DFT results

Compound  Space group  System  Method  Remark  Result  lab value
Zr3TiSe8  R-3m  -  r²SCAN0  -  computed widest band gap in the vicinity of the Fermi level 1.459 eV; computed HOMO-LUMO energy gap ΔE_HL 1.459 eV  -
LiGeBiTe3  P3m1  Sb substituting for Bi, 1 in 4  r²SCAN  -  computed widest band gap in the vicinity of the Fermi level 1.094 eV; computed HOMO-LUMO energy gap ΔE_HL 1.094 eV  -
BiTeO4  P1, No. 1  -  DD-RSH-CAM  -  computed widest band gap in the vicinity of the Fermi level 4.468 eV; computed HOMO-LUMO energy gap ΔE_HL 4.468 eV  -
Cd3Zn5Te8  Pmm2  neutral Cd-on-Zn antisite (site 1 of 4), 32-atom cell  DD-RSH-CAM  -  computed widest band gap in the vicinity of the Fermi level 2.215 eV; computed HOMO-LUMO energy gap ΔE_HL 2.215 eV  -
HgZn3Te4  Pmn2_1, No. 31  -  vdW-DF3-opt2  -  computed widest band gap in the vicinity of the Fermi level 0.540 eV; computed HOMO-LUMO energy gap ΔE_HL 0.540 eV  -
MgCdZnSe3  P3m1, No. 156  neutral magnesium monovacancy, 54-atom cell  PBEsol  doubtful: the moment doesn't fit the electron count, so bands are partly filled on this k-mesh  computed widest band gap in the vicinity of the Fermi level 1.017 eV; computed HOMO-LUMO energy gap ΔE_HL 0.000 eV  -
AlN  R3m  neutral Al vacancy (site 1 of 5), 70-atom cell  HSE06  -  computed widest band gap in the vicinity of the Fermi level 2.520 eV; computed HOMO-LUMO energy gap ΔE_HL 1.371 eV; net μ_spin per cell 3 μ_B; highest spin magnetic moment among all atomic sites 0.542 μ_B  undoped AlN (hexagonal): band gap = 6.2 eV (300 K, direct)
Sn6SiO8  I-4m2  -  HSE06  -  computed widest band gap in the vicinity of the Fermi level 2.250 eV; computed HOMO-LUMO energy gap ΔE_HL 2.250 eV  -
Sc2In3Ga3N8  Cm, No. 8  -  HISS  -  computed widest band gap in the vicinity of the Fermi level 2.906 eV; computed HOMO-LUMO energy gap ΔE_HL 2.906 eV  -
BaIn2O4  Fd-3m, No. 227  -  mBJ  -  computed widest band gap in the vicinity of the Fermi level 3.548 eV; computed HOMO-LUMO energy gap ΔE_HL 3.548 eV  BaIn2O4 (monoclinic, P21/c): band gap = 2.8 eV (powder, diffuse reflectance)
MgS  P4_2/mnm, No. 136  -  PBEsol  -  computed widest band gap in the vicinity of the Fermi level 3.287 eV; computed HOMO-LUMO energy gap ΔE_HL 3.287 eV  -
MgLa2O4  Cmce, No. 64  gallium dopant on a magnesium site, 1 in 4  HSE06  -  computed widest band gap in the vicinity of the Fermi level 3.523 eV; computed HOMO-LUMO energy gap ΔE_HL 0.000 eV  -
RbGaCr2O8  C2/m, No. 12  calcium dopant on a rubidium site, 1 in 4  HISS  -  computed widest band gap in the vicinity of the Fermi level 2.506 eV; computed HOMO-LUMO energy gap ΔE_HL 0.380 eV; net μ_spin per cell 1 μ_B; highest spin magnetic moment among all atomic sites 0.517 μ_B  -
rhombohedral Ba2BiTaO6  -  strontium dopant on a barium site, 1 in 8  HSE06  -  computed widest band gap in the vicinity of the Fermi level 3.771 eV; computed HOMO-LUMO energy gap ΔE_HL 3.771 eV  Ba2BiTaO6 (R-3): band gap = 3.2 eV (film, 40 nm, optical absorption)
Al5As4Sb  Cm, No. 8  neutral antimony monovacancy, 50-atom cell  LDA  doubtful: the moment doesn't fit the electron count, so bands are partly filled on this k-mesh  computed widest band gap in the vicinity of the Fermi level 0.542 eV; computed HOMO-LUMO energy gap ΔE_HL 0.000 eV  -
monoclinic WO3  P21/c  -  mTASK  -  computed widest band gap in the vicinity of the Fermi level 2.649 eV; computed HOMO-LUMO energy gap ΔE_HL 2.649 eV  band gap = 2.8 eV (n-type)